Computed values

Er4NiGa12 (Im-3m) was studied in GGA-PBE, where its volume equals 18 A^3/atom.
Within MACE-MPA-0 (machine-learned potential), Ru2CoAg (Pmmm) is found to have a volume of 14 A^3/atom.
In3Al2P2As3 (R3m) was studied in MACE-MPA-0 (machine-learned potential), where its volume equals 26 A^3/atom.
CuGaAsCl (R3m) was studied in PBE+D3(BJ), where its volume equals 18 A^3/atom.
GeSiN2O (P21) was studied in GGA-PBEsol, where its volume equals 13 A^3/atom.
CdHgSSe (Pmm2) was studied in PET-OMat-S (machine-learned potential), where its volume equals 28 A^3/atom.
Sr2TiNbO6 (P4/mmm) was studied in SevenNet-0 (machine-learned potential), where its volume equals 13 A^3/atom.
FeAsS (P21/c) was studied in PET-OMat-S (machine-learned potential), where its volume equals 14 A^3/atom. Experimentally, it has a volume of 14.62 Å³/atom (diffraction).
RbBiO2 (R-3m) was studied in WC, where its volume equals 18 A^3/atom.
Within r²SCAN, Ba3TaTi2O9 (P4/mmm) is found to have a volume of 13 A^3/atom.
ordered GeS1.75Se0.25 (R3m) was studied in GGA-PBE, where its volume equals 21 A^3/atom.
Within GGA-PBEsol, ZrNb2Mo3Co7 (R3m) is found to have a volume of 13 A^3/atom.